r²SCAN run on Ni2Si2Zr (I4/mmm) finished: lattice constant a = 3.749 Å, lattice constant c = 9.647 Å, density = 6.484 g/cm³, mean distance to the nearest neighbour = 2.381 Å, shortest distance from Zr to its first shell of neighbours = 2.895 Å, longest distance from Zr to its first shell of neighbours = 3.055 Å [measured: a = 3.75, c = 9.68 Å (diffraction)]
GGA-PBEsol run on GaK2Se6Tl (Cm) finished: lattice constant a = 10.21 Å, lattice constant b = 7.501 Å, lattice constant c = 7.351 Å, density = 4.895 g/cm³, mean distance to the nearest neighbour = 2.705 Å, β of the conventional cell = 95.44 °
r2SCAN+D3(BJ) run on 4H-tin disulfide (P63mc) finished: lattice constant a = 3.659 Å, lattice constant c = 11.90 Å, density = 4.401 g/cm³, mean distance to the nearest neighbour = 2.569 Å, shortest distance from Sn to its first shell of neighbours = 2.568 Å, longest distance from Sn to its first shell of neighbours = 2.569 Å [measured: a = 3.65, c = 11.8 Å (berndtite-4H); SnS2 (P-3m1): density 4.5 g/cm³ (288 to 298 K)]
r²SCAN run on ZnNbF6 (P312), at 20 GPa finished: lattice constant a = 4.568 Å, lattice constant c = 4.614 Å, density = 5.422 g/cm³, mean distance to the nearest neighbour = 1.939 Å, shortest distance from Nb to its first shell of neighbours = 1.946 Å, longest distance from Nb to its first shell of neighbours = 1.946 Å
r²SCAN run on I4Na3Tl (Cmmm) finished: lattice constant a = 9.450 Å, lattice constant b = 13.29 Å, lattice constant c = 4.663 Å, density = 4.428 g/cm³, mean distance to the nearest neighbour = 3.261 Å, mean distance from Na to its 6 nearest neighbours = 3.283 Å
r²SCAN run on GaIn3N4 (I-42m), under biaxial strain of +1% in the (001) plane finished: lattice constant a = 4.932 Å, lattice constant c = 9.592 Å, density = 6.693 g/cm³, mean distance to the nearest neighbour = 2.046 Å, shortest distance from In to its first shell of neighbours = 2.162 Å, longest distance from In to its first shell of neighbours = 2.181 Å
r²SCAN run on AuO2Sr (C2/m) finished: lattice constant a = 7.089 Å, lattice constant b = 9.853 Å, lattice constant c = 3.624 Å, density = 8.308 g/cm³, mean distance to the nearest neighbour = 2.161 Å, β of the conventional cell = 90.07 °
r²SCAN run on Hf4STe (Amm2) finished: lattice constant a = 12.34 Å, lattice constant b = 3.461 Å, lattice constant c = 6.000 Å, density = 11.32 g/cm³, mean distance to the nearest neighbour = 2.786 Å, mean distance from Te to its 6 nearest neighbours = 2.915 Å
r²SCAN run on CN2Si (Pmn21), under biaxial strain of +1% in the (001) plane finished: lattice constant a = 2.660 Å, lattice constant b = 4.472 Å, lattice constant c = 6.084 Å, density = 3.126 g/cm³, mean distance to the nearest neighbour = 1.542 Å, shortest distance from C to its first shell of neighbours = 1.460 Å
r²SCAN run on InY2Zn (P4/mmm), ε_[001] = -2.4%, uniaxial finished: lattice constant a = 3.666 Å, lattice constant c = 7.239 Å, density = 6.111 g/cm³, mean distance to the nearest neighbour = 3.128 Å, shortest distance from Y to its first shell of neighbours = 3.093 Å, longest distance from Y to its first shell of neighbours = 3.862 Å
r²SCAN run on Mo2PtTi3 (P4/mmm) finished: lattice constant a = 3.176 Å, lattice constant c = 9.311 Å, density = 9.383 g/cm³, mean distance to the nearest neighbour = 2.716 Å, shortest distance from Ti to its first shell of neighbours = 2.702 Å, longest distance from Ti to its first shell of neighbours = 3.176 Å
HSE run on chalcopyrite silver gallium selenide, under 1.5 GPa finished: lattice constant a = 5.983 Å, lattice constant c = 10.95 Å, density = 5.688 g/cm³, mean distance to the nearest neighbour = 2.467 Å, shortest distance from Ag to its first shell of neighbours = 2.639 Å, longest distance from Ag to its first shell of neighbours = 2.639 Å [measured: AgGaSe2 (chalcopyrite, I-42d) at ambient pressure: density 5.84 g/cm³ (X-ray); AgGaSe2 (I-42d) at ambient pressure: a = 5.992, c = 10.883 Å (diffraction)]
r²SCAN run on magnesium boron nitride (P4/mmm), under biaxial strain of -1% in the (001) plane finished: lattice constant a = 3.046 Å, lattice constant c = 7.876 Å, density = 2.857 g/cm³, mean distance to the nearest neighbour = 1.749 Å, shortest distance from N to its first shell of neighbours = 1.339 Å, longest distance from N to its first shell of neighbours = 2.154 Å [measured: Mg3BN3 (tetragonal, high-pressure phase): density 2.8 g/cm³ (calculated from lattice parameters)]
r²SCAN run on LaPdSi (P-6m2), ε_[1-100] = +2.4%, uniaxial finished: lattice constant a = 4.305 Å, lattice constant c = 4.312 Å, density = 6.681 g/cm³, mean distance to the nearest neighbour = 2.717 Å, shortest distance from La to its first shell of neighbours = 3.245 Å, longest distance from La to its first shell of neighbours = 3.331 Å
r²SCAN run on NbRh3V2 (P4/mmm) finished: lattice constant a = 2.773 Å, lattice constant c = 11.03 Å, density = 9.859 g/cm³, mean distance to the nearest neighbour = 2.631 Å
r²SCAN run on BiCa2Sb2 (Immm), under biaxial strain of -2.4% in the (100) plane finished: lattice constant a = 4.465 Å, lattice constant b = 7.576 Å, lattice constant c = 8.778 Å, density = 5.958 g/cm³, mean distance to the nearest neighbour = 3.174 Å, shortest distance from Sb to its first shell of neighbours = 3.025 Å
r²SCAN run on In3GaN2As2 (Cm) finished: lattice constant a = 12.38 Å, lattice constant b = 3.848 Å, lattice constant c = 6.746 Å, density = 6.194 g/cm³, mean distance to the nearest neighbour = 2.200 Å, β of the conventional cell = 99.10 °
r2SCAN+D3(BJ) run on scandium iodide (R-3), under biaxial strain of -3% in the (0001) plane finished: lattice constant a = 6.974 Å, lattice constant c = 20.75 Å, density = 4.851 g/cm³, mean distance to the nearest neighbour = 2.864 Å, shortest distance from I to its first shell of neighbours = 2.864 Å, longest distance from I to its first shell of neighbours = 2.864 Å [measured: unstrained ScI3 (BiI3 type, R-3): a = 7.135, c = 20.36 Å; unstrained ScI3 (R-3): density 4.65 g/cm³]
r²SCAN run on Al2AsGa4Sb5 (P3m1) finished: lattice constant a = 4.298 Å, lattice constant c = 21.04 Å, density = 5.014 g/cm³, mean distance to the nearest neighbour = 2.608 Å
HSE run on AsRhTi (F-43m), ε_[111] = +2%, uniaxial finished: lattice constant a = 5.840 Å, density = 7.529 g/cm³, mean distance to the nearest neighbour = 2.520 Å, shortest distance from Ti to its first shell of neighbours = 2.518 Å, longest distance from Ti to its first shell of neighbours = 2.562 Å, mean transverse strain = -0.577 %
HSE run on barium zincate (Cmcm), under biaxial strain of -1.5% in the (001) plane finished: lattice constant a = 3.425 Å, lattice constant b = 11.80 Å, lattice constant c = 6.039 Å, density = 6.387 g/cm³, mean distance to the nearest neighbour = 2.167 Å, longest distance from Ba to its first shell of neighbours = 2.725 Å
r²SCAN run on Cs2Pt3Se4 (Fmmm) finished: lattice constant a = 6.678 Å, lattice constant b = 11.43 Å, lattice constant c = 14.11 Å, density = 7.197 g/cm³, mean distance to the nearest neighbour = 2.777 Å, mean distance from Pt to its 4 nearest neighbours = 2.476 Å
r²SCAN run on NiSc (Pm-3m) finished: lattice constant a = 3.149 Å, density = 5.510 g/cm³, mean distance to the nearest neighbour = 2.727 Å, mean distance from Ni to its 8 nearest neighbours = 2.727 Å [measured: a = 3.171 Å (CsCl type)]
r²SCAN run on Sc3FeO (Pm-3m), -1.5% biaxial strain in the (111) plane finished: lattice constant a = 4.322 Å, density = 4.253 g/cm³, mean distance to the nearest neighbour = 2.335 Å, shortest distance from O to its first shell of neighbours = 2.161 Å, longest distance from O to its first shell of neighbours = 2.161 Å, strain normal to the (111) plane = 0.944 %